| crystal | symmetry | case | theory | computed Eg [eV] | observed |
|---|---|---|---|---|---|
| Pt2Au | P-3m1 | (0001) surface, 7.0 Å film | WC | 0.00 | - |
| BaSr₂CaSb₂O | I4mm | - | HSE06 | 1.54 | - |
| Pt2Pd3Cu | P4/mmm | (110) surface, 7.8 Å film | vdW-DF3-opt2 | 0.00 | - |
| Sr2MgSb2 | Cmc21 | - | HSE06 | 1.31 | - |
| Sr₂Ni₂Sn₂N (010) surface | C2/m | 10.4 Å thick layer | vdW-DF3-opt1 | 0.00 | - |
| Nb₃Si₂ | P4/mbm | - | WC | 0.00 | - |
| δ-PtBi₂ (001) surface | - | 10.4 Å thick layer | r2SCAN | 0.00 | bulk PtBi2 (Pa-3): band gap 0 eV (a metal, no gap) |
| TiIrCuAl | F-43m | (110) surface, 6.4 Å film | HSE06 | 0.00 | - |
| La₆Ni₄N₆Sb₃P | Amm2 | - | HSE06 | 0.00 | - |
| ordered Si₀.₅Ge₀.₂₅Sn₀.₂₅ (010) surface | Fmm2 | 14.5-Å-thick slab passivated with hydrogen | HISS | 1.12 | - |
| BaCaCdPAs (110) surface | Cmc2₁ | 12.7 Å thick layer | LDA | 0.76 | - |
| Sr2Ag2Zn | C2/m | - | HSE06 | 0.00 | - |
| UPt₃ (0001) surface | P6₃/mmc | 9.9 Å thick layer | rVV10 | 0.00 | bulk UPt3 (P63/mmc): band gap 0 eV (a metal, no gap) |
| HfNi₂Te₃ (001) surface | C2/m | 14.2 Å thick layer | PBEsol+DMFT | 0.00 | - |
| Ta₃Nb₂Fe | Cmmm | - | PBEsol | 0.00 | - |
| Zn₃Se₂Te (010) surface | Cc | 6.1 Å thick layer | HSE12 | 3.18 | - |
| Ti3Ni | P4/mmm | - | HSE06 | 0.00 | - |
| TiRu3Al2 | P-3m1 | (11-20) surface, 8.5 Å film | PBEsol | 0.00 | - |
| ordered Zr₀.₅Ti₀.₅Si₂ (010) surface | P1̄ | 10.0 Å thick layer | HSE06 | 0.00 | - |
| Ag2Cu5 | I4/mmm | - | HSE12s | 0.00 | - |
| Sr3Ga2O6 | I4/mmm | (101) surface, 11.3 Å film | r2SCAN | 1.90 | - |
| RuCoSi₂ (001) surface | P2₁ | 9.2 Å thick layer | r2SCAN | 0.00 | - |
| CrRh3 | Pm-3m | (311) surface, 6.8 Å film | LDA | 0.00 | - |
| Y₂ZrZn₃ (101̄0) surface | P3̄m1 | 8.4 Å thick layer | MGGAC | 0.00 | - |
| ordered Cs₃PSe₂.₅S₀.₅ | Cm | - | HSE06 | 2.95 | - |
| BeCu₂Br₄ (100) surface | I4̄2m | 14.0 Å thick layer | sX-LDA | 4.23 | - |
| CaLaYAg | P4mm | - | optB88-vdW | 0.00 | - |
| TaWMo₂P₄ (112̄0) surface | P3m1 | 8.1 Å thick layer | HSE06 | 0.00 | - |
| ordered Mg₀.₂Cd₀.₂Hg₀.₆Te (010) surface | Imm2 | 4.6 Å thick layer | AM05 | 1.87 | - |
| RbSrSb (100) surface | P4/nmm | 11.2 Å thick layer | HSE06 | 1.33 | - |
| Pt4AgCu5 | P4/mmm | - | LDA | 0.00 | - |
| RuOs₂P₁₂ | P1̄ | - | B3LYP | 2.48 | - |